{"compound": "alpha-GeTe", "space_group": "R3m, rhombohedral", "method": "optB88-vdW", "average volume per atom [Å³/atom]": 28.5, "observed": "GeTe (Fm-3m): volume 27.16 Å³/atom (diffraction)"}
{"compound": "ordered Sn0.75Si0.25O2", "space_group": "C2, monoclinic", "method": "rigid-ion Morse (force field)", "average volume per atom [Å³/atom]": 12.4}
{"compound": "BaSrMoO4", "space_group": "I4mm, tetragonal", "method": "DFT-PBE", "average volume per atom [Å³/atom]": 15.0}
{"compound": "Mg2ZnAs2P4", "space_group": "P-42m, tetragonal", "method": "DFT-PBE", "average volume per atom [Å³/atom]": 22.2}
{"compound": "GeSi2N4", "space_group": "Pm", "method": "GFN1-xTB (tight binding)", "average volume per atom [Å³/atom]": 11.8}
{"compound": "PbSiGe2", "space_group": "R3m, rhombohedral", "method": "DFT-PBEsol", "average volume per atom [Å³/atom]": 26.0}
{"compound": "AuTl2", "space_group": "I4/mcm", "method": "DFT-PBE", "average volume per atom [Å³/atom]": 26.5, "observed": "volume 24.60 Å³/atom (diffraction)"}
{"compound": "Na3In2CoO6", "space_group": "C2/m, monoclinic", "method": "DFT (r2SCAN)", "average volume per atom [Å³/atom]": 11.4}
{"compound": "PtPdSe2S2", "space_group": "P2_1/c, monoclinic", "method": "PET-MAD-S 1.6+D3(BJ) (machine-learned potential)", "average volume per atom [Å³/atom]": 20.9}
{"compound": "CdZn2Te3", "space_group": "I-4m2, tetragonal", "method": "bond-order (force field)", "average volume per atom [Å³/atom]": 29.5}
{"compound": "Ba2BiSb2", "space_group": "Immm, orthorhombic", "method": "MACE-MPA-0 (machine-learned potential)", "average volume per atom [Å³/atom]": 37.4, "observed": "volume 36.55 Å³/atom (293 K, diffraction)"}
{"compound": "NbTiN2", "space_group": "P4/mmm, tetragonal", "method": "DFT-PBEsol", "average volume per atom [Å³/atom]": 9.9}
{"compound": "ordered InTe0.75S0.25", "space_group": "Pm, monoclinic", "method": "PBE+D3(BJ)", "average volume per atom [Å³/atom]": 33.1}
{"compound": "Al3Ag", "space_group": "Pm-3m", "method": "DFT-PBEsol", "average volume per atom [Å³/atom]": 16.4}
{"compound": "TiNiGeV", "space_group": "Pmn2_1, orthorhombic", "method": "PET-OMat-S (machine-learned potential)", "average volume per atom [Å³/atom]": 13.9}
{"compound": "Si4SnGe3", "space_group": "Fmm2", "method": "GFN1-xTB (tight binding)", "average volume per atom [Å³/atom]": 23.8}